ordered Ge0.125Si0.875 (P-4m2), -4.5% uniaxial strain along [001] by r2SCAN meta-GGA => atomic volume 20.0 Å³/atom
CuTe2S (Cm) by r2SCAN+SOC => atomic volume 24.7 Å³/atom
TiZr2Pt (Ama2) by r2SCAN meta-GGA => atomic volume 18.7 Å³/atom
K5AgO2Te (P4/mmm) by MACE-MPA-0 (machine-learned potential) => atomic volume 31.0 Å³/atom
LaPdZnGa2 (I-4m2) by r2SCAN+D3(BJ)-ATM => atomic volume 19.4 Å³/atom
Mg3Ga (Pm-3m) by PET-OMAD-S (machine-learned potential) => atomic volume 20.0 Å³/atom
TiGa (Pnma) by HSE06 hybrid DFT => atomic volume 15.6 Å³/atom
HFeO2 (P1) by rVV10 => atomic volume 9.4 Å³/atom [experiment: HFeO2 (Cmc21): volume 9.31 Å³/atom (diffraction)]
AuGa (P6_3/mmc) by r2SCAN meta-GGA => atomic volume 18.7 Å³/atom [experiment: AuGa (Pnma): volume 17.14 Å³/atom (diffraction)]
KTlCu4Nb2S8 (Pm), -1% biaxial strain in the (100) plane by GGA-PBEsol => atomic volume 22.1 Å³/atom
Mo3Cu (Pm-3n) by r2SCAN meta-GGA => atomic volume 14.6 Å³/atom
LaInF6 (R-3) by r2SCAN meta-GGA => atomic volume 21.4 Å³/atom
IrRh7 (Fm-3m) by rMS-RPBEl => atomic volume 13.7 Å³/atom
BeZnPb2SbPAs2 (P1) by r2SCAN meta-GGA => atomic volume 25.7 Å³/atom
Zn3TeS2 (I2_12_12_1) by GGA-PBEsol => atomic volume 19.7 Å³/atom
Pb2LaTaO6 (R-3) by r2SCAN+rVV10 => atomic volume 15.3 Å³/atom
Zr2CoIr3In2 (C222) by r2SCAN meta-GGA => atomic volume 16.7 Å³/atom
Cs3AgTe (P6_3/m), -1.5% uniaxial strain along [0001] by SevenNet-0 (machine-learned potential) => atomic volume 50.0 Å³/atom
Lu2AlGaN4 (C2/m) by GGA-PBEsol => atomic volume 11.0 Å³/atom
ordered In0.25Al0.75S (P6_3mc) by PET-MAD-S 1.6+D3(BJ) (machine-learned potential) => atomic volume 22.7 Å³/atom
Sr3SiO (Imma) by DFT-LDA => atomic volume 23.9 Å³/atom [experiment: Sr3SiO (Pnma): volume 25.54 Å³/atom (diffraction)]
lithium metaborate (C2/c) by MACE-MPA-0+D3(BJ) (machine-learned potential) => atomic volume 9.7 Å³/atom [experiment: LiBO2 (P21/c): volume 9.26 Å³/atom (diffraction)]
Na2GaI3 (Immm) by PET-MAD-S 1.6 (machine-learned potential) => atomic volume 34.1 Å³/atom
ordered BeSe0.5Te0.5 (I-42d), +0.75% biaxial strain in the (100) plane by OFR2 => atomic volume 19.8 Å³/atom
NaTe (C2/m) by LC-ωPBE => atomic volume 29.8 Å³/atom
delafossite copper(I) aluminate (R-3m), -3% biaxial strain in the (11-20) plane by PET-MAD-S 1.6 (machine-learned potential) => atomic volume 9.5 Å³/atom [experiment: unstrained CuAlO2 (R-3m): volume 10.04 Å³/atom (diffraction)]
ordered GaP0.75As0.25 (R-3m) by GGA-PBEsol => atomic volume 17.0 Å³/atom
Hf2PdSi2 (Immm), at 3 GPa by r2SCAN+D3(BJ) => atomic volume 16.0 Å³/atom
BiTeBr (P21/m) by rVV10 => atomic volume 36.6 Å³/atom
In2GaAlP3Sb (Cm), +2% biaxial strain in the (001) plane by GGA-PBEsol => atomic volume 25.2 Å³/atom
Y2BiO2 (I4/mmm), +1.5% uniaxial strain along [100] by r2SCAN meta-GGA (remark: doubtful: the k-mesh, or the interpolation on it, may be too coarse) => atomic volume 20.3 Å³/atom
ReIr5 (Cmmm) by GGA-PBEsol (remark: doubtful: it relaxed to a cell whose proportions differ from the given one's by over 8%) => atomic volume 14.1 Å³/atom